Within PBE, NaLaHf2O6 (I-42m) (+2% biaxial strain in the (110) plane, other dimensions held) is found to have a hole conductivity effective mass (directional harmonic mean) of 1.358 m_e, an energy relative to the unstrained structure of 12.55 meV per atom and an average in-plane stress (tensile positive) of 7.389 GPa.

tetragonal SrBaPb₂S₆ (strontium barium lead sulfide) (I4̄2m) was studied in SevenNet-l3i5 (machine-learned potential), where its atomic volume equals 29.4 A^3/atom.

Within AM05, monoclinic GaAl₃N₄ (gallium aluminum nitride) (C2/m) ((001) in-plane biaxial strain of +2%) is found to have a hole conductivity effective mass (directional harmonic mean) of 0.581 m_e.

Within PBE, tetragonal Ta₄MoWCo₂ intermetallic (P4/mmm) ((110) in-plane biaxial strain of +1.5%) is found to have a magnetization M of 0.26 Bohr magnetons per atom.

tetragonal Ba₂PbHfO₆ (barium lead hafnium oxide) (P4/mmm) was studied in PBEsol, where its formation energy from the elements equals -2.66 eV/atom.

monoclinic PtPdSe₄ (platinum palladium selenide) (P2₁/c) (-0.8% [001] uniaxial strain) was studied in PBEsol, where its theoretical minimum direct band gap equals 0.484 eV.

HfWO5 (Pmn21) (-2% biaxial strain in the (010) plane) was studied in RPBE, where its theoretical Eg equals 0.93 eV.

hexagonal MoReS₄ (molybdenum rhenium sulfide) (P6̄m2) (under an applied pressure of 8 GPa) was studied in optB88-vdW, where its density of states within about 0.2 eV of the Fermi energy equals 0.447 states/eV per atom.

orthorhombic Zn₃SO₂ (Cmc2₁) was studied in PBEsol+D3(BJ) (remark: doubtful: it includes the strain energy of another functional's geometry), where its formation energy from the elements equals -1.22 eV/atom.

Within optB86b-vdW, hexagonal Pd₂IrNiGe₂ (palladium iridium nickel germanide) (P6̄m2) (remark: doubtful: it includes the strain energy of another functional's geometry) is found to have a formation energy from the elements of -0.27 eV/atom.

Within MACE-MPA-0 (machine-learned potential), trigonal NbMo₂CrN₄ (niobium molybdenum chromium nitride) (P3̄m1) is found to have an atomic volume of 9.9 A^3/atom.

Within HSE06, tetragonal Pb₂ZrTiO₆ (lead zirconium titanium oxide) (P4mm) is found to have a theoretical Eg of 3.69 eV.

Mg4CePtAg2 (R-3m) was studied in PBEsol, where its atomic volume equals 20.4 A^3/atom.

AlH3 (R-3c) (+1% uniaxial strain along [0001]) was studied in PBE, where its CBM effective mass equals 0.30 m_e.

Within PBEsol, monoclinic Ge₄SSe₂Te (Cm) (remark: doubtful: the gap is so narrow that the bands may be inverted) is found to have a CBM effective mass of 0.18 m_e.

Within r2SCAN, cubic Cs₂CuAlCl₆ (cesium copper aluminum chloride) (Fm3̄m) is found to have an atomic volume of 24.8 A^3/atom.

cubic YPb₃ intermetallic (Pm3̄m) was studied in r2SCAN+rVV10, where its density of states within about 0.2 eV of the Fermi energy equals 0.555 states/eV per atom and its average band velocity magnitude at EF equals 6.930 10⁵ m/s.

orthorhombic Fe₄PtPdNi₂ intermetallic (Pmm2) ((100) in-plane biaxial strain of -4.5%) was studied in EAM (force field), where its atomic volume equals 11.7 A^3/atom.

Y3Sb3V2O14 (C2) was studied in PBE+U, where its magnetization M equals 0.00 Bohr magnetons per atom.

rhombohedral Cs₂FBr (R3̄m) was studied in r2SCAN, where its lowest zone-centre optic mode frequency (negative when imaginary) equals 47.96 cm⁻¹ and its average high-frequency dielectric constant equals 2.467.

Within PBEsol, orthorhombic EuLi₂Ag₃ intermetallic (Cmmm) is found to have a maximum atom-resolved spin moment of 6.590 Bohr magnetons.

Within PET-OMat-S (machine-learned potential), cubic Te (Pm3̄m) is found to have an energy relative to the C2/m phase of 9.72 meV per atom.

tetragonal NbAl intermetallic (P4/mmm) was studied in r2SCAN, where its density of states within about 0.2 eV of the Fermi energy equals 0.504 states/eV per atom and its average band velocity magnitude at EF equals 5.738 10⁵ m/s.

As measured, Ti (P63/mmc) has a volume of 17.66 Å³/atom (diffraction). cubic Ti (Fm3̄m) was studied in EAM (force field), where its atomic volume equals 17.9 A^3/atom.